First-principles data

Q: What does a learned potential, harmonic, on a structure that the potential relaxed and DFT didn't give for Bi2CuSbSe5 in Pnma, No. 62?
A: The lowest zone-center optical phonon frequency (MLIP, imaginary shown as negative) is -20 cm^-1, the MLIP highest zone-center phonon frequency without the non-analytical correction is 231 cm^-1, the lowest phonon frequency at cell-doubling wavevectors from a machine-learning potential (negative if imaginary) is -18 cm^-1, the largest imaginary phonon frequency from a machine-learning potential (given as negative, 0 if none) is -20 cm^-1 and the highest phonon wavenumber calculated with a machine-learning force field is 232 cm^-1.

Task: estimate the HSE result for AlKO2 in Pna21, No. 33 (temperature: 300).
Answer: largest principal value of the lattice thermal conductivity tensor at room temperature (HSE06, phonon BTE) 2.71 W/m-K, Tr(κL)/3 of the isotope-pure crystal at room temperature from the phonon Boltzmann equation with HSE06 2.56 W/m-K, fractional four-phonon scattering rate Γ4/Γ_tot of heat-carrying phonons at room temperature from the HSE06 Boltzmann transport equation (BTE) 19.0 %, Λ at κ_cum/κL = 0.5 (HSE06 phonon BTE, 300 K) 2.2 nm, lattice thermal conductivity along the a axis at room temperature from the Boltzmann transport equation with HSE06 2.34 W/m-K and κ_lat along the b axis at room temperature from the phonon Boltzmann equation in HSE06 2.71 W/m-K

Q: What does HSE give for Mg2CuAgSb2 in I-4c2?
A: The calculated band gap is 0.2 eV.

Task: estimate the r²SCAN+D4 result for brannerite-type CdV2O6 in C2/m.
Answer: mass per unit volume 4.86 g cm⁻³ and E_hull (compound itself excluded from the hull) -18 meV atom⁻¹
Experimentally, it has a density of 4280 kg/m³.

Task: estimate the HSE06, with r²SCAN's spin-orbit correction result for As2Br4Hg4Zn in I-4, No. 82 (wavelength: 355, thickness: 2000, diameter: 80, bias: 5, gap: HSE06, bands: semilocal).
Answer: calculated bandgap of the photodiode absorber 2.49 eV

Task: estimate the r²SCAN result for B4LaW in Pbam, No. 55.
Answer: K0 200 GPa

Task: estimate the r²SCAN result for Sc2CS in R-3m.
Answer: mean atomic volume 15 Å3/atom

Q: What does r²SCAN give for PSTaW in Pmm2, No. 25?
A: The modulus of rigidity (G) is 125 GPa and the Young's modulus of elasticity is 315 GPa.

Task: estimate the PBEsol, with the gap widened to HSE06's result for Ag2BaO2 in I41/amd, No. 141 (carriers: electrons).
Answer: ε∞ (scissor-corrected to the HSE06 gap) 5.1 and total (electronic + ionic) dielectric constant with the gap shifted to that of HSE06 19.3

Task: estimate the HSE06, of the electrons alone, at long wavelengths result for Li2Nb4O11 in R3c, No. 161.
Answer: optical anisotropy Δn 0.011 and refractive index n 2.193

Q: What does r²SCAN give for Be2Ni3Zn in P-3m1, No. 164?
A: The mass per unit volume is 7.34 g cm⁻³, the E_hull (compound itself excluded from the hull) is 84 meV atom⁻¹, the E_coh per atom is 4.15 eV per atom and the DOS at the Fermi level is 0.42 per eV per atom.

Task: estimate the Boltzmann equation in r²SCAN+U result for VO2(M1) in P21/c (temperature: 300) (remark: without scattering by spins).
Answer: κl,avg at room temperature from r²SCAN+U 5.66 W/m-K, lattice thermal conductivity along the least conductive direction at room temperature (BTE, r2SCAN+U) 5.24 W/m-K and ratio of κph along the most conductive direction to that along the least conductive (300 K, Boltzmann equation, r²SCAN+U) 1.20
Experiment gives it a thermal conductivity of 3.5 W/(m K) (polycrystal, 99% dense, 295 K, laser flash).

Task: estimate the anisotropic Eliashberg theory in r²SCAN result for CsHo2Te3 in R3m, No. 160.
Answer: anisotropic Eliashberg Tc (r2SCAN) 0.0 K

Q: What does r²SCAN give for AsCdSbZn in Pca21, No. 29?
A: The E_form is -0.1 eV per atom.

Task: estimate the r²SCAN result for Al7Hf6 in R-3m, No. 166.
Answer: E_form -0.5 eV per atom

Q: What does r²SCAN give for the (510) surface of O7Sn4Zn3 in Cmc21, No. 36?
A: The surface formation energy is 0.6 J/m².

Q: What does r²SCANh, of the electrons alone, at long wavelengths give for CuO3Ta in R-3c, No. 167?
A: The optical anisotropy Δn is 0.045 and the refractive index n is 2.582.

Q: What does r²SCAN+U give for Cu3Hf2Nb2O12 in Pn-3, No. 201?
A: The total magnetic moment per atom is 0.0 μB per atom.

Task: estimate the r²SCAN result for the (110) surface of As4BeSn2Zn in I-4, No. 82.
Answer: surface formation energy 0.7 J/m²

Task: estimate the r²SCAN result for BaCuZn12 in Fm-3c, No. 226.
Answer: calculated band gap 0.0 eV

Task: estimate the r²SCAN result for the (11-23) surface of Ca2MgPd3 in R-3m.
Answer: surface formation energy 1.0 J/m²

Task: estimate the r²SCAN+rVV10 result for SiO(SO3) in I-4.
Answer: E_form -2.0 eV per atom

Q: What does r²SCAN+U give for MoO2Sc in C2/c, No. 15?
A: The K0 is 141 GPa.

Q: What does HSE give for CoSbSe in P213, No. 198?
A: The calculated band gap is 1.2 eV.